First-principles data

| crystal | space group | system | theory | result | expt. |
|---|---|---|---|---|---|
| B1 cadmium selenide | - | relaxed from Pnma | PBE+D3(BJ) | shear modulus (Hill average) 31.08 GPa; Young's modulus (Hill average) 81.05 GPa; elastic constant C11 123.8 GPa; elastic constant C12 41.70 GPa; elastic constant C44 24.80 GPa; energy relative to the rocksalt structure -0.26 meV/atom | CdSe (P63mc): shear modulus 15.3 GPa, Young's modulus 50 GPa |
| monoclinic GdGa₂AlO₆ | #8 | - | SevenNet-l3i5 (machine-learned potential) | shear modulus (Hill average) 51.67 GPa; Young's modulus (Hill average) 136.3 GPa; Poisson's ratio (Hill average) 0.319; longitudinal speed of sound in a polycrystal 5.860 km/s; transverse speed of sound in a polycrystal 3.022 km/s; elastic Debye temperature 436.2 K | - |
| tetragonal NaLiLu₂O₄ | #119 | - | MACE-MPA-0 (machine-learned potential) | shear modulus (Hill average) 65.63 GPa; Young's modulus (Hill average) 163.3 GPa; elastic constant C11 239.2 GPa; elastic constant C12 117.8 GPa; elastic constant C13 66.71 GPa; elastic constant C33 100.6 GPa | - |
| In5AlP2As4 | Pm | - | PET-MAD-S 1.6 (machine-learned potential) | shear modulus (Hill average) 28.67 GPa; Young's modulus (Hill average) 74.31 GPa; Poisson's ratio (Hill average) 0.296; Vickers hardness (empirical estimate) 4.330 GPa; longitudinal speed of sound in a polycrystal 4.434 km/s; transverse speed of sound in a polycrystal 2.388 km/s | - |
| monoclinic BiMn₂VO₇ | #8 | - | MACE-MPA-0 (machine-learned potential) | shear modulus (Hill average) 30.01 GPa; Young's modulus (Hill average) 81.26 GPa | - |
| rhombohedral Bi₂SeTe₂ | #160 | - | PET-OMAD-S+D3(BJ) (machine-learned potential) | shear modulus (Hill average) 23.71 GPa; Young's modulus (Hill average) 60.90 GPa; elastic constant C11 76.07 GPa; elastic constant C12 24.84 GPa; elastic constant C13 38.27 GPa; elastic constant C33 68.82 GPa | - |
| Sn3BrI5 | P3m1 | on the lattice of Ge3BrI5 | rVV10 | shear modulus (Hill average) 10.64 GPa; Young's modulus (Hill average) 28.88 GPa; elastic constant C11 41.90 GPa; elastic constant C12 26.82 GPa; elastic constant C13 28.92 GPa | - |
| tetragonal Hg₅S₄Te | #119 | - | Stillinger-Weber (force field) | shear modulus (Hill average) 20.14 GPa; Young's modulus (Hill average) 54.46 GPa; elastic constant C11 86.66 GPa; elastic constant C12 43.27 GPa; elastic constant C13 52.47 GPa; elastic constant C33 83.02 GPa | - |
| zinc-blende gallium nitride | #216 | - | PBE | shear modulus (Hill average) 102.6 GPa; Young's modulus (Hill average) 256.8 GPa; energy relative to the wurtzite structure 5.37 meV/atom; Poisson's ratio (Hill average) 0.251; Vickers hardness (empirical estimate) 15.50 GPa | Knoop hardness 1830 kgf/mm² (zincblende); GaN (F-43m): Young's modulus 293 GPa (film, Berkovich nanoindentation); GaN (P63mc): shear modulus 118 GPa, Poisson's ratio 0.255 (isotropic average of measured elastic constants) |
| monoclinic Al₂PAs | #8 | - | GFN1-xTB (tight binding) | shear modulus (Hill average) 33.61 GPa; Young's modulus (Hill average) 86.69 GPa | - |
| Cs5RbI6 | P-3m1 | - | SevenNet-0 (machine-learned potential) | shear modulus (Hill average) 2.55 GPa; Young's modulus (Hill average) 7.05 GPa; elastic constant C11 13.72 GPa; elastic constant C12 6.43 GPa; elastic constant C13 9.68 GPa; elastic constant C33 10.78 GPa | - |
| orthorhombic Nb₂CrSi₆ | #21 | - | PET-OMat-S (machine-learned potential) | shear modulus (Hill average) 121.1 GPa; Young's modulus (Hill average) 295.8 GPa; Poisson's ratio (Hill average) 0.222; longitudinal speed of sound in a polycrystal 7.922 km/s; transverse speed of sound in a polycrystal 4.738 km/s; elastic Debye temperature 649.2 K | - |